Pb₂Al₂Ni₇ (P6̄m2)
functional: r2SCAN
theoretical VBM–CBM gap: 0.00 eV

ZrZn₄P₂Sb₂ (P4/mmm), at the lattice parameters of Zn₄ZrP₂As₂
functional: PBEsol
avg. NN distance r_NN: 2.438 Å
mean first-shell distance at the Sb site: 2.720 Å

WZrC₂ (P6̄m2), +2% biaxial strain parallel to (0001), zero out-of-plane strain
functional: PBEsol
density of states N(E) averaged over approximately E_F ± 0.2 eV: 0.657 states/eV per atom
avg. Fermi velocity v_F: 2.951 10⁵ m/s
strain energy per atom: 17.86 meV per atom
⟨σ_∥⟩ (tension positive): 11.86 GPa

SnZnO₃ (R32), +2.4% biaxial strain parallel to (0001), zero out-of-plane strain
functional: HSE06@PBE
theoretical min. direct gap: 2.561 eV
observed: unstrained SnZnO3 (R-3): optical gap 3.7 eV (at an unstated temperature, by optical absorption)

ordered Hg₀.₅Zn₀.₅Ga₂S₄ (C2)
functional: PET-OMAD-S (machine-learned potential)
bulk modulus K: 44 GPa

TaCuO₃ (Cmcm)
functional: PBE
avg. NN distance r_NN: 1.904 Å
cell parameter along the b axis: 7.530 Å
unit cell dimension c: 5.502 Å

BC8 Sn
functional: GFN1-xTB (tight binding)
average volume per atom: 30.0 Å³/atom
observed: Sn (I41/amd): volume 27.05 Å³/atom (diffraction)

La2SSe2 (P-6m2)
functional: HSE06@PBE
theoretical VBM–CBM gap: 1.99 eV

VPbN₂F₂ (Pm)
functional: PW91
remark: doubtful: it includes the strain energy of another functional's geometry
formation energy from the elements: -1.02 eV/atom

SnMgS2 (P4mm)
functional: rev-vdW-DF2
density: 3.519 g/cm^3
avg. NN distance r_NN: 2.552 Å
lattice parameter a: 4.908 Å
unit cell dimension c: 4.058 Å
average distance from the S site to its 4 nearest neighbors: 2.634 Å

Au₄NCl (I4̄m2), P = 4 GPa
functional: PBEsol
density of states N(E) averaged over approximately E_F ± 0.2 eV: 0.218 states/eV per atom

PtCoGe₂Si₂ (R3̄m)
functional: PBEsol
density: 8.324 g/cm^3
avg. NN distance r_NN: 2.370 Å
lattice parameter a: 3.946 Å
unit cell dimension c: 20.22 Å
average distance from the Pt site to its 8 nearest neighbors: 2.553 Å

Al₃PAs₂ (P3m1)
functional: r²SCAN+D3(BJ)
electron band mass: 0.32 m_0

Ge₂Sb₂SeTe₄ (Cm)
functional: MACE-MPA-0 (machine-learned potential)
average volume per atom: 31.4 Å³/atom

NiPdGe₂ (P2₁/m)
functional: PBE
density of states N(E) averaged over approximately E_F ± 0.2 eV: 0.348 states/eV per atom

wurtzite InAs (P6₃mc)
functional: PBE
remark: doubtful
single-crystal elastic constant C44: 20.11 GPa
ν_VRH: 0.291
estimated Vickers hardness (empirical correlation): 3.546 GPa
v_L (polycrystal): 3.870 km/s
polycrystalline transverse sound velocity: 2.102 km/s
θ_D from elastic constants: 225.6 K
observed: InAs (F-43m): Poisson's ratio 0.3, longitudinal speed of sound 4.2 km/s, transverse speed of sound 2.35 km/s; InAs (sphalerite, F-43m): microindentation hardness 330 kgf/mm², Debye temperature 249 K (0 K)

PdCuAgSb (F4̄3m)
functional: PBEsol
remark: without LO-TO splitting
highest-frequency Γ mode without LO–TO splitting: 148 cm⁻¹

InSc₂ (P6₃/mmc)
functional: PBEsol
average volume per atom: 22.3 Å³/atom

GaP, biaxially strained by -1% in the (001) plane
functional: PBE
static ε_r: 12.8
observed: unstrained GaP (cubic, F-43m): static permittivity 11.1

Bi₃Ca₂Ba₃ (P4̄m2)
functional: PBE
formation energy from the elements: -0.64 eV/atom

SnVS₄ (P3m1), spins antiparallel between neighbouring (101̄0) planes
functional: PBE+D3(BJ)
average volume per atom: 19.9 Å³/atom

ScLuAl2O6 (I-42m)
functional: PBE
electron band mass: 1.27 m_0

NiCoPd₂ (P3m1), at the lattice parameters of Fe₂CoNi
functional: PBEsol
avg. NN distance r_NN: 2.309 Å
average distance from the Pd site to its 12 nearest neighbors: 2.461 Å

B2 AlRu (Pm3̄m), uniaxial strain ε = +1.2% along [110]
functional: PBEsol
remark: without LO-TO splitting
highest-frequency Γ mode without LO–TO splitting: 328 cm⁻¹